HfGeBr3Cl3 [R3, #146] by r²SCAN -> magnetic moment 0.00 μB/atom
alpha-GeTe [R3m] by r²SCAN+rVV10 -> calculated least direct gap 0.74 eV
Hg2ZnS3 [Imm2, #44] by r²SCAN+rVV10 -> bulk modulus 68 GPa
ordered GeSb0.5As1.5 [Pbam, #55] by r²SCAN+rVV10 -> shear modulus 19 GPa, Young's modulus 47 GPa
ThNi2Si2 [I4/mmm, #139], spin-orbit: if heavy by the bands' velocities (r²SCAN, with PBEsol's spin-orbit correction) -> plasma energy in r2SCAN 4.73 eV
HfBeAs [P-6m2] by r²SCAN+rVV10 -> volume 14.6 Å³/atom
CsBaBi [P4/nmm, #129] by r²SCAN -> shear modulus 5 GPa, Young's modulus 13 GPa
NiIr3 [Pm-3m] by r²SCAN -> formation energy 0.07 eV/atom
BaMgZn4 [P6/mmm, #191], (0001) facet by r²SCAN -> work function 1.93 eV
chalcopyrite ZnGeSb2 by Boltzmann equation in r²SCAN+rVV10 -> share of the lattice thermal conductivity that is tunnelling between modes at 300 K by the Boltzmann equation in r2SCAN 0.84 %, ratio of the best direction's lattice thermal conductivity to the worst's at 300 K by the Boltzmann equation in r2SCAN 1.04, lattice thermal conductivity in its worst direction at 300 K by the Boltzmann equation in r2SCAN 16.29 W/(m K), mean width of the phonons, as a share of their frequency, at 300 K by the Boltzmann equation in r2SCAN 0.63 %, mean lattice thermal conductivity in r2SCAN with dispersion forces at 300 K 16.71 W/(m K)
CaCd3Ti2Sn2O12 [P1, #1], (0 0 1) facet by r²SCAN -> surface energy 1.21 J/m2
Cu2CdSiTeS3 [Cm, #8], (1 1 0) facet by r²SCAN -> surface energy 0.45 J/m2
Ag4ZnAl3 [P-6m2, #187] by r²SCAN, from the Fermi surface -> mean plasma frequency 6.29 eV
tetragonal TiSnO3 by r²SCAN (remark: without LO-TO splitting) -> highest zone-center phonon 808 cm-1 [measured: TiSnO3 (R-3): highest zone-centre phonon = 706 cm⁻¹ (powder, 300 K, Raman)]
Cd2SbAs3 [C2] by r²SCAN+rVV10 -> density 6.02 g/cm³, energy above competing phases 12 meV/atom, cohesive energy 2.54 eV/atom
GeSe [Pca21, #29] by r²SCAN+D4 -> formation energy -0.19 eV/atom [measured: GeSe (Pnma): formation enthalpy = -50.3 kJ/mol (298.15 K)]
Mg4VO5 [I4/mmm], temperature: 300 by Boltzmann equation in PET-OMat, on a structure that the potential relaxed and DFT didn't -> share of the lattice thermal conductivity that is tunnelling between modes at 300 K by the Boltzmann equation in a learned potential 2.78 %, share of the heat-carrying phonons' scattering that is by four-phonon collisions at 300 K by the Boltzmann equation in a learned potential 9.5 %, free path beyond which half of the heat is carried at 300 K by the Boltzmann equation in a learned potential 28.5 nm, lattice thermal conductivity along a at 300 K by the Boltzmann equation in a learned potential 24.73 W/(m K), lattice thermal conductivity along b at 300 K by the Boltzmann equation in a learned potential 24.73 W/(m K), lattice thermal conductivity along c at 300 K by the Boltzmann equation in a learned potential 16.69 W/(m K)
MgPdAs [F-43m, #216] by LDA -> formation energy -0.59 eV/atom
Ba2Ni2Cu [Cm] by r²SCAN -> calculated band gap 0.00 eV
α-Ti3SiC2 by r²SCAN -> resistivity at 300 K 18.8 μΩ cm [measured: resistivity = 22 μΩ cm (312 MAX phase, 300 K)]
Ti7NbN8 [Fm-3m] by r²SCAN with the coupling to phonons -> Sommerfeld coefficient γ in r2SCAN 30.33 mJ/(mol K²)
Ba4La4AlTi7O21N3 [P1] by r²SCAN with the gap of HSE06, with independent particles -> film's extinction coefficient k at 193 nm 1.13, film's refractive index n at 193 nm 2.20
Sn4O7F [Imm2, #44] by r²SCAN, for the best-conducting or the mean polarisation -> photon energy at which transitions between bands give an ε2 of 1 for the best-conducting or the mean polarisation 5.21 eV, energy of the lowest plasmon for the best-conducting or the mean polarisation 1.83 eV
ThHfSnO6 [Pna21, #33] by r²SCAN -> formation energy -3.24 eV/atom
K3BaCoHf4O12 [P3m1, #156] by r²SCAN+rVV10 -> formation energy -3.04 eV/atom
Zr2TiGeO8 [I-4, #82] by r²SCAN -> electronic permittivity by r2SCAN 5.05
BaBiFeTiO6 [Pmc21, #26], (1 1 0) facet by r²SCAN+U -> ionization potential 4.62 eV
Sc2TiO5 [Cm, #8] by r²SCAN -> magnetic moment 0.00 μB/atom
Sr2Sn [Pnma, #62], temperature: 300 by r²SCAN -> lattice thermal conductivity in its best direction at 300 K by the Boltzmann equation in r2SCAN 1.08 W/(m K), mean lattice thermal conductivity with one isotope of each element at 300 K by the Boltzmann equation in r2SCAN 1.06 W/(m K), share of the heat-carrying phonons' scattering that is by four-phonon collisions at 300 K by the Boltzmann equation in r2SCAN 8.9 %, free path beyond which half of the heat is carried at 300 K by the Boltzmann equation in r2SCAN 11.5 nm, lattice thermal conductivity along a at 300 K by the Boltzmann equation in r2SCAN 1.01 W/(m K), lattice thermal conductivity along b at 300 K by the Boltzmann equation in r2SCAN 1.08 W/(m K)
Ta4CoSi [Cmmm] by r²SCAN -> energy above competing phases 39 meV/atom
Sc3H2S2 [R-3m, #166] by r²SCAN -> bulk modulus 104 GPa
Sr2LaO3 [Immm, #71] by r²SCAN, from the optical spectrum -> plasma energy of the free electrons 4.22 eV